{"formula": "2H-GaCuO2", "xc": "MACE-MPA-0 (machine-learned potential)", "formation energy [eV/atom]": -1.47}
{"formula": "L12 TiPt3", "sg": "Pm-3m", "xc": "SevenNet-l3i5 (machine-learned potential)", "formation energy [eV/atom]": -0.87}
{"formula": "Ti3Mo3Al4", "sg": "Amm2", "xc": "DFT (LDA)", "density of states within about 0.2 eV of the Fermi level [states/eV per atom]": 0.427}
{"formula": "CsNi2Se2", "sg": "I4/mmm", "xc": "DFT-PBE", "density [g/cm³]": 5.781, "mean distance to the nearest neighbour [Å]": 2.648, "lattice constant a [Å]": 4.038, "lattice constant c [Å]": 14.39, "mean distance from the Cs site to its 8 nearest neighbours [Å]": 3.675, "experiment": "a = 3.988, c = 14.419 Å (powder X-ray diffraction)"}